Task: estimate the PBE result for Y₄B₇C₉ in Pm.
Answer: energy of formation -0.40 eV/atom

Task: estimate the r2SCAN+rVV10 result for KSc2InTe4 in C2/m.
Answer: volume 31.1 Å³/atom

Q: What does r2SCAN+U give for Sr₂FeRuO₆ in Fm3̄m?
A: The largest atomic moment is 3.95 μB, the magnetisation is 0.00 T and the lead of parallel spins over the best other order is -50.5 meV per magnetic atom.

Task: estimate the r2SCAN result for TaO₂I in Cmcm.
Answer: density 7.15 g/cm³, energy above competing phases -18 meV/atom and cohesive energy 6.04 eV/atom

Task: estimate the r2SCAN+D3 result for EuTeS₃ in P2₁/m.
Answer: volume 25.2 Å³/atom

Task: estimate the PBE result for Li₂La₂Sb₃As in I4mm.
Answer: volume 25.6 Å³/atom

Task: estimate the diffusion Monte Carlo on cohesion (with LDA's fixed nodes) result for alpha-TeO2 in P41212.
Answer: cohesive energy by diffusion Monte Carlo 3.55 eV per atom
In experiments on it, the cohesive energy is 3.57 eV per atom (heats of formation).

Q: What does HSE06 give for RbScO2 in P-6m2?
A: The theoretical band gap is 4.07 eV.

Task: estimate the PBE result for Na₂CrSe₂ in Cmcm.
Answer: net moment 0.00 μB/atom

Q: What does r2SCAN give for PaMg₂ in R3̄m?
A: The largest atomic moment is 0.55 μB, the magnetisation is 0.15 T and the size of the spin polarisation at Fermi level is 44 %.

Task: estimate the PBE result for double perovskite Sr₂CeIrO₆.
Answer: volume 14.4 Å³/atom
As measured, it has a volume of 14.07 Å³/atom (diffraction).

Task: estimate the HSE06 result for NaNiIO₆ in P312.
Answer: theoretical least direct gap 3.36 eV

Q: What does r2SCAN+rVV10 give for Cs₂Rb₅Tl₂Br₉ in Amm2?
A: The energy of formation is -1.69 eV/atom.

Task: estimate the r2SCAN+rVV10 result for Gd₂CuSb₄ in P4̄m2.
Answer: energy of formation -0.80 eV/atom

Q: What does r2SCAN give for Ba2InTaO6 in Fm-3m?
A: The shear modulus is 89 GPa and the Young's modulus is 226 GPa.

Q: What does r2SCAN+D4 give for PCl₄ in Cm?
A: The energy of formation is -0.78 eV/atom.